Formula; Symmetry; System; Functional; Remark; Result; experiment
monoclinic Ba-Hg-In compound Ba3Hg10In; C2/m, #12; -; HSE06; -; density of states within about 0.4 eV of the Fermi level 0.427 states/eV per atom; -
KNO2; P21/c; (001) surface, 10.1 Å film; HSE06; -; electron affinity 1.68 eV; -
Cu3SbSe4; P-43m; Bi substituting for Se, 1 in 16; HISS; -; density of states within about 0.4 eV of the Fermi level 0.221 states/eV per atom; -
Fe2Ni3Al3; Amm2; -; r2SCAN; -; "density of states within about 0.4 eV of the Fermi level 0.493 states/eV per atom; spin polarisation near the Fermi level -26.15 %; largest spin moment on one atom 3.044 μB"; -
rhombohedral Rb-K-Au-Bi compound Rb3K2AuBi2; R-3m, #166; Rb_Au[0] defect, 32-atom simulation cell; GW (G₀W₀@r2SCAN); -; "calculated widest gap near the Fermi level 0.721 eV; calculated gap between filled and empty levels 0.721 eV"; -
tetragonal Ru-Cu-Al compound RuCu2Al3; P4/mmm, #123; (110) face, 12.8-Å-thick slab; r2SCAN+rVV10; -; surface energy 1.83 J/m²; -
cotunnite-type CaF2; -; -; r2SCAN; -; "calculated widest gap near the Fermi level 8.726 eV; calculated gap between filled and empty levels 8.726 eV"; CaF2 (Fm-3m): optical gap = 11.11 eV (single crystal, synchrotron normal-incidence reflectance)
monoclinic lead titanium oxide Pb2Ti3O8; C2/m, #12; (110) face, 5.3-Å-thick slab; MACE-MPA-0 (machine-learned potential); -; surface energy 0.51 J/m²; -
tetragonal Hf-Pd compound Hf4Pd; I4/mmm, #139; Mo_Hf defect (13-fold site), sublattice concentration 1/20; LDA; -; density of states within about 0.4 eV of the Fermi level 1.018 states/eV per atom; -
TaAs; I41md; Cd substituting for Ta, 1 in 18; PET-OMat-S (machine-learned potential); -; substitution energy 2.81 eV; -
triclinic gallium aluminum arsenide GaAlAs2; P1, #1; Kr_i[0] defect, 24-site supercell, all Δμ = 0 relative to the elemental phases; PET-OMat-S (machine-learned potential); -; formation energy 5.11 eV; -
cubic V-Mn-Co compound VMn2Co; Fm-3m, #225; (110) face, 6.0-Å-thick slab; r2SCAN; doubtful; work function 4.53 eV; -
tetragonal hafnium tantalum silicide Hf2TaSi2; P4/mbm, #127; -; PET-OMat-S (machine-learned potential); -; volume 17.3 Å³ per atom; -
trigonal strontium gold germanide Sr2Au6Ge3; P31m, #157; Ag_Au defect (3-fold site), sublattice concentration 1/18; r2SCAN; -; "lattice constant a 7.850 Å; lattice constant c 4.516 Å; mean distance from the doped site to its 3 nearest neighbours 2.672 Å; change in volume per atom 0.011 %"; -
HfTiS2Se2; -; Zr substituting for Hf in a sheet, 1 in 6; r2SCAN; -; "calculated widest gap near the Fermi level 0.415 eV; calculated gap between filled and empty levels 0.415 eV"; -
monoclinic LiCrGe2O6; C2/c, #15; (001) face, 10.2-Å-thick slab; rigid-ion Morse (force field); -; surface energy 1.84 J/m²; -